Cu5 Ni1 Sn2 in Amm2, at p = 5 GPa; PBEsol; lattice constant a 4.218 Å; lattice constant b 5.324 Å; lattice constant c 9.354 Å; density 9.705 g/cm³; mean distance to the nearest neighbour 2.551 Å; shortest distance from Cu to its first shell of neighbours 2.506 Å
Ni2 O4 Zn1 in Imma, -2.25% [100] uniaxial strain; PBEsol; longest distance from O to its first shell of neighbours 2.050 Å; mean transverse strain 0.860 %
Hf4 N5 Ru1 in I4/mmm; PET-MAD-S 1.6 (machine-learned potential); elastic constant C44 9.35 GPa; Poisson's ratio (Hill average) 0.377
SrAl2B2O7 in R32; MACE-MPA-0+D3(BJ) (machine-learned potential); volume 14 Å³/atom; vs measured: volume = 13.84 Å³/atom (diffraction)
ordered AlTe₀.₂₅Se₀.₅S₀.₂₅, two-dimensional crystal; r2SCAN (remark: doubtful); electron affinity 3.7 eV
ordered W₁.₅Mo₁.₅BP in Amm2, (001) in-plane biaxial strain of -2%; PET-MAD-S 1.6 (machine-learned potential); volume 13 Å³/atom
Hf3 O8 Sn1 in I4̄2m; HSEsol; calculated band gap 5.1 eV
O5 Ta1 V1 in C2/m, at the lattice parameters of TaNbO₅; PBE+U; calculated smallest direct gap 1.043 eV
As6 S1 Se4 Te4, two-dimensional crystal, at the lattice parameters of Sb₆SSe₄Te₄; PBEsol0 (remark: doubtful: a control may not isolate what it is meant to, or may not be quite as described); calculated smallest direct gap 2.254 eV
O6 Re1 W1 in P4cc, at p = 2.5 GPa; PET-OMAD-S (machine-learned potential); volume 13 Å³/atom
Co1 O4 Sm2 in Cmce; PBE+U; energy of formation -3.0 eV/atom
Mg1 Ni1 Zn1 in Imma, -2.25% [100] uniaxial strain; PBEsol; lattice constant a 4.802 Å; lattice constant b 5.077 Å; lattice constant c 6.837 Å; density 5.913 g/cm³; mean distance to the nearest neighbour 2.554 Å; shortest distance from Zn to its first shell of neighbours 2.401 Å
BiInS2Te in Imm2, at 2 GPa; PET-OMAD-S (machine-learned potential); volume 27 Å³/atom
Co1 Ni1 Si4 in R3̄m, (0001) in-plane biaxial strain of +3%; PBEsol; density of states within about 0.2 eV of the Fermi level 0.209 states/eV per atom; energy relative to the unstrained cell 24.41 meV/atom
ordered InSe₀.₅S₀.₅ in R3m, -0.75% [0001] uniaxial strain; LDA; energy relative to the unstrained cell 0.292 meV/atom; uniaxial stress, positive in tension -0.263 GPa
Cs4GaVAs4 in I222, -1.2% biaxial strain in the (010) plane; PBEsol; density of states within about 0.2 eV of the Fermi level 0.199 states/eV per atom; largest spin moment on one atom 0.069 μB; energy relative to the unstrained cell 1.228 meV/atom; mean in-plane stress, positive in tension -0.482 GPa